According to v2-sregTM, CoNi2Sn in P4/mmm, #123 has a net moment of 0.3 μB per atom. At the Stillinger-Weber (force field) level, ordered Cd0.25Zn0.5Hg0.25Te in I-4, #82 shows a lowest optical phonon at the zone centre (negative if imaginary) of 68.68 cm⁻¹. According to r2SCANh, PtS4Sn in P-4m2, #115 (uniaxial strain ∥ [001]: +1%) has a calculated band gap of 2.2 eV. According to PBEsol, ordered CdSnS0.5Te1.5 in P4mm, #99 (remark: doubtful: two programs disagree under PBEsol) has a refractive index at 589 nm of 4.353. According to LDA (VWN), GeIr2Ru in Fm-3m, #225 has a density of states within about 0.2 eV of the Fermi level of 1.880 states/eV per atom, a mean Fermi velocity of 2.129 10⁵ m/s, a spin polarisation near the Fermi level of -28.25 % and a largest spin moment on one atom of 0.642 μB. According to r²SCAN, O6PbSiTe in P-6c2, #188 has a volume of 13 Å³ per atom. According to PET-OMat-S (machine-learned potential), Ta5C3P2 in R-3m has an energy of formation of -0.7 eV per atom. According to BEEF-vdW, Co5Ir3 in Pmm2, #25 has a density of states within about 0.2 eV of the Fermi level of 1.228 states/eV per atom, a spin polarisation near the Fermi level of 4.24 % and a largest spin moment on one atom of 1.761 μB. According to PBEsol, Y3FeIn5 in P-62m (remark: not the ground state) has a density of states within about 0.2 eV of the Fermi level of 0.838 states/eV per atom, a spin polarisation near the Fermi level of -59.82 %, a largest spin moment on one atom of 1.766 μB and a magnetocrystalline anisotropy per volume (positive for an easy axis) of 0.763 MJ/m³. At the r²SCAN level, AlAs5B4 in Imm2, #44 (remark: doubtful) shows a mean electron mass of 0.31 electron masses. At the PBEsol level, β-cristobalite-type GeO2 in I-42d, #122 shows a lowest optical phonon at the zone centre (negative if imaginary) of 140.3 cm⁻¹, a mean electronic relative permittivity of 2.793, a long-wavelength refractive index (mean over directions) of 1.671 and a birefringence (extraordinary less ordinary index) of 0.013. In the lab, GeO2 (P42/mnm) shows an electronic permittivity of 4.4 (along c). In the lab, GeO2 (hexagonal, P3121) shows a size of the birefringence of 0.04. In the lab, GeO2 (phase not stated) shows a refractive index of 1.708 (at 589 nm, cation coordination 4, mean if anisotropic). At the r²SCAN level, TaPd in P4/nmm shows a lattice constant a of 3.288 Å, a lattice constant c of 6.065 Å, a density of 14.56 g/cm³, a mean distance to the nearest neighbour of 2.695 Å and a shortest distance from Pd to another atom of 2.695 Å. According to PBEsol, AlCsS2 in C2/c, #15 (uniaxial strain ∥ [010]: -2.25%) has an energy relative to the unstrained cell of 1.010 meV/atom and a uniaxial stress, positive in tension of -0.451 GPa. According to PBEsol, Ti3IrCo2 in P-3m1 (+1% uniaxial strain along [1-100]) has a net moment of 0.4 μB per atom. According to PBEsol, S2Sn in Fd-3m, #227 has a bulk modulus of 41 GPa. In experiments on S2Sn (berndtite, P-3m1), the bulk modulus is 29 GPa (single crystal, isothermal, linear P-V fit to 5 GPa, static compression). At the MACE-MPA-0 (machine-learned potential) level, GeSi5 in C222, #21 (+3% (001) biaxial strain) shows an energy relative to the unstrained cell of 14.20 meV/atom and a mean in-plane stress, positive in tension of 3.618 GPa.